C18 O1 Zr19 (space group R-3) by r2SCAN meta-GGA -> atomic volume 13 Å3/atom
La3 S1 Te2 (space group P-3m1) by r2SCAN+rVV10 -> atomic volume 31 Å3/atom
Ba2 Hf1 O4 (space group Pbam) by r2SCAN meta-GGA -> atomic volume 17 Å3/atom
In1 Na1 Te2 (space group Ibam) by r2SCAN meta-GGA -> atomic volume 32 Å3/atom [observed: In1 Na1 Te2 (I4/mcm): volume 31.53 Å³/atom (diffraction)]
Ba3In2Sb4 (space group Pnnm) by r2SCAN+rVV10 -> atomic volume 38 Å3/atom
Mn1 Zn1 (space group Fd-3m) by r2SCAN meta-GGA -> atomic volume 14 Å3/atom [observed: Mn1 Zn1 (Pm-3m): volume 14.47 Å³/atom (diffraction)]
As1 Nb1 Ni1 (space group Pnma) by r2SCAN meta-GGA -> atomic volume 14 Å3/atom
ReC4O4Cl (space group P21/c) by r2SCAN+rVV10 -> atomic volume 16 Å3/atom [observed: volume 17.21 Å³/atom (293 K, diffraction)]